First-principles data

rMS-RPBEl gives ω-niobium an atomic volume of 18.2 A^3/atom. In the lab, Nb (Im-3m) shows a volume of 18.07 Å³/atom (diffraction).
HSE06 gives Ca2Au4ZnGaIn2 (C222, orthorhombic) an atomic volume of 22.3 A^3/atom.
r²SCAN+D3(BJ)-ATM gives RbSiH2 (C2, monoclinic) an atomic volume of 23.5 A^3/atom.
HISS predicts that MnGa4 (Im-3m, cubic) (under biaxial strain of -1% in the (001) plane) has an atomic volume of 18.0 A^3/atom.